Calculated properties

Nb₄Pt₃P₈ (space group P-4m2) by PET-OMat-S (machine-learned potential) (remark: without LO-TO splitting) → highest-frequency Γ mode without LO–TO splitting 347 cm-1
WMoTe₄ (space group P-6m2) by rev-vdW-DF2 (remark: without LO-TO splitting) → highest-frequency Γ mode without LO–TO splitting 283 cm-1
Zr₂CN (space group P4/mmm), +0.75% axial strain in the [100] direction by GGA-PBEsol (remark: without LO-TO splitting) → highest-frequency Γ mode without LO–TO splitting 520 cm-1
CsBa₂AsBr₂ (space group P-6m2), ε_biax = +1.5% in the (0001) plane by r²SCAN (remark: without LO-TO splitting) → highest-frequency Γ mode without LO–TO splitting 154 cm-1
GaAlP₂ (space group P-4m2) by r²SCAN (remark: without LO-TO splitting) → highest-frequency Γ mode without LO–TO splitting 438 cm-1
t-BaSnF₄ by PBE+D3(BJ) (remark: without LO-TO splitting) → highest-frequency Γ mode without LO–TO splitting 437 cm-1 [experiment: highest zone-centre phonon = 467 cm⁻¹ (powder, Raman at ambient pressure)]
MgPbS₂ (space group P4/mmm) by DFT-LDA (remark: without LO-TO splitting) → highest-frequency Γ mode without LO–TO splitting 224 cm-1
Al₂SbCl (space group R-3m) by PET-OMat-S (machine-learned potential) (remark: without LO-TO splitting) → highest-frequency Γ mode without LO–TO splitting 230 cm-1